Within HISS, ordered Sr<sub>0.25</sub>Ca<sub>0.75</sub>Ag<sub>2</sub>Al<sub>2</sub> [#107] is found to have a computed band gap of 0.00 eV.
Within HSE06, Ni<sub>5</sub>In<sub>3</sub> [#65] is found to have a computed band gap of 0.00 eV.
Within TM, Cu<sub>2</sub>GeSe<sub>3</sub> [#9] (remark: doubtful: the gap is so narrow that the bands may be crossed or inverted) is found to have a computed band gap of 0.06 eV. In the lab, Cu2GeSe3 (Cc) shows a band gap of 0.81 eV (300 K, optical absorption edge).
Within PBEsol, Mn<sub>4</sub>Rh<sub>8</sub>Al<sub>3</sub>Si [#221] is found to have a computed band gap of 0.00 eV.
Within AM05, Ag<sub>3</sub>Sb [#59] is found to have a computed band gap of 0.00 eV. Measurements on Ag3Sb (phase not stated) find a band gap of 0 eV (metallic, no gap).
Within HISS, the (010) In<sub>2</sub>AlNP<sub>2</sub> surface [#44] (3.9 Å thick film) is found to have a computed band gap of 1.66 eV.
the (110) PtAu<sub>3</sub> surface [#123] (8.1 Å thick film) was studied in TM, where its computed band gap equals 0.00 eV.
Ba3GeO [Pnma] was studied in r²SCAN+D3(BJ), where its computed band gap equals 0.50 eV. When it is measured, the band gap is 0.58 eV (orthorhombic inverse perovskite, ceramic, 300 K, diffuse reflectance).
Within r2SCAN, a thin film exposing the (110) face of Cs<sub>2</sub>TlVF<sub>6</sub> (~13 Å thick) is found to have a computed band gap of 0.58 eV.
ordered In<sub>0.5</sub>Ga<sub>0.5</sub>N [#26] was studied in HSE06, where its computed band gap equals 1.61 eV. In the lab, In0.5Ga0.5N (alloy, wurtzite, P63mc) shows a band gap of 1.75 eV (film, 295 K, optical absorption).
Within LDA, Ag<sub>2</sub>InSe<sub>2</sub>S [#9] is found to have a computed band gap of 0.00 eV.
Within HSE06@PBE, chalcopyrite LiGaTe2 [I-42d] is found to have a computed band gap of 2.39 eV. Experiment gives LiGaTe2 (I-42d) a band gap of 2.31 eV (chalcopyrite).
the (11-20) hexagonal La<sub>2</sub>O<sub>2</sub>S surface [#164] (8.0 Å thick film) was studied in PBEsol, where its computed band gap equals 2.51 eV.
the (010) Au<sub>5</sub>Zn<sub>2</sub>Al<sub>2</sub> surface [#12] (8.7 Å thick film) was studied in r2SCAN, where its computed band gap equals 0.00 eV.
Within r2SCAN, the (11-20) Ga<sub>3</sub>B<sub>2</sub>P<sub>3</sub>Sb<sub>2</sub> surface [#160] (3.8 Å thick film) is found to have a computed band gap of 1.45 eV.
A thin film exposing the (100) face of LaTi<sub>2</sub>Ga<sub>4</sub> (ca. 14 Å thick, in the ordered crystal's own setting, outermost Ga sites occupied by Al) was studied in HISS, where its computed band gap equals 0.00 eV.
Sc<sub>2</sub>In<sub>2</sub>AlGa<sub>2</sub>N<sub>7</sub> [#8] was studied in BEEF-vdW, where its computed band gap equals 1.89 eV.
Within HSE06, Ni2AlSiGe2 [P1] is found to have a computed band gap of 0.00 eV.
BiMnO<sub>3</sub> [#62] was studied in LDA, where its computed band gap equals 0.00 eV. Experimentally, BiMnO3 (monoclinic distorted perovskite, C2/c) has a band gap of 0.9 eV (powder, soft X-ray emission and absorption).
Within r2SCAN, the (001) surface of Zr2Sn [Pnma] (13.7 Å film) is found to have a computed band gap of 0.00 eV.
SrCa<sub>5</sub>Ni<sub>3</sub>Si<sub>9</sub> [#38] was studied in r2SCAN, where its computed band gap equals 0.00 eV.
A (100) film of HfPd2Au6 (about 12 Å thick (on the ordered crystal's own axes), with Hg for the outermost Au) was studied in HSEsol, where its computed band gap equals 0.00 eV.
the (001) Mg<sub>2</sub>Y surface [#141] (20.6 Å thick film) was studied in PBEsol, where its computed band gap equals 0.00 eV.
the (100) RbSrCl2Br surface [P4/mbm, tetragonal] (thickness t = 3.8 Å) was studied in HSE06, where its computed band gap equals 5.13 eV.